First-principles data

formula & symmetry & system & expt. & functional & remark & volume [Å³ per atom] \\
\hline
MoSn$_{2}$ & P6$_{2}$22 & - & - & SevenNet-l3i5 (machine-learned potential) & doubtful: it relaxed to a cell whose proportions differ from the given one's by over 8% & 20 \\
B$_{4}$As$_{3}$Sb & Cm & - & - & PET-MAD-S 1.6 (machine-learned potential) & - & 15 \\
PtTiMo$_{2}$Te$_{8}$ & Pmm2 & - & - & rVV10 & - & 27 \\
ordered Al$_{0.5}$Ga$_{0.5}$P & P3m1 & (0001) in-plane biaxial strain of +2% & - & GFN1-xTB (tight binding) & - & 23 \\
GeTi$_{2}$VO$_{8}$ & Cmm2 & - & - & PBE & - & 10 \\
ZrNbN$_{2}$ & P4/mmm & [001] axis strained uniaxially by +2% & - & rev-vdW-DF2 & - & 12 \\
ReSSe & P-3m1 & - & - & PBE+rVV10L & - & 19 \\
Ag$_{5}$CuSn$_{2}$ & Pmm2 & (001) in-plane biaxial strain of +3% & - & PBEsol & - & 18 \\
In$_{3}$Sc$_{2}$AlN$_{6}$ & P31m & - & - & PBE & - & 15 \\
alpha-AgSbS$_{2}$ & C2/c & [001] axis strained uniaxially by -0.75% & unstrained AgSbS2 (C2/c): volume = 23.17 Å³/atom (diffraction) & r2SCAN & - & 24 \\
Co$_{6}$HfZr$_{2}$Si$_{6}$ & C2/m & - & - & MS2 & - & 13 \\
AlB$_{5}$N$_{6}$ & Cm & at 16 gigapascals & - & GFN1-xTB (tight binding) & - & 6 \\
ordered WGe$_{0.8}$Si$_{1.2}$ & Cm & (001) in-plane biaxial strain of -1% & - & PBEsol & - & 14 \\
Fe & Fm$\bar{3}$m & - & Fe (Im-3m): volume = 11.70 Å³/atom (8 K, diffraction) & PBEsol & - & 10 \\
2H-WSSe & - & (0001) in-plane biaxial strain of -1% & - & rev-vdW-DF2 & - & 19 \\
Zr$_{2}$SiPb & Pmn2$_{1}$ & - & - & MACE-MPA-0 (machine-learned potential) & - & 21 \\
spinel ZnAl$_{2}$S$_{4}$ & - & - & volume = 17.88 Å³/atom (diffraction) & MACE-MPA-0 (machine-learned potential) & - & 18 \\
MnPtPdNi & Pmmm & - & - & PET-OMat-S (machine-learned potential) & - & 14 \\
Zr$_{5}$C$_{2}$N$_{3}$ & C2/m & - & - & revPBE & - & 13 \\
CrMoB$_{8}$ & C2/m & (010) in-plane biaxial strain of +2% & - & PET-OMat-S (machine-learned potential) & - & 8 \\
Ta$_{2}$NbGe$_{6}$ & C222 & (010) in-plane biaxial strain of +2% & - & PET-OMat-S (machine-learned potential) & - & 17 \\
Hf$_{2}$CoNi$_{3}$Si$_{4}$ & C222 & (100) in-plane biaxial strain of -2.25% & - & PBE & - & 13 \\
Ni7Au & P4/mmm & -4.5% biaxial strain in the (001) plane & - & PBE & - & 11 \\
ordered Ge$_{1.5}$Si$_{1.5}$N$_{4}$ & P$\bar{6}$ & (0001) in-plane biaxial strain of -2% & - & PET-OMat-S (machine-learned potential) & - & 11 \\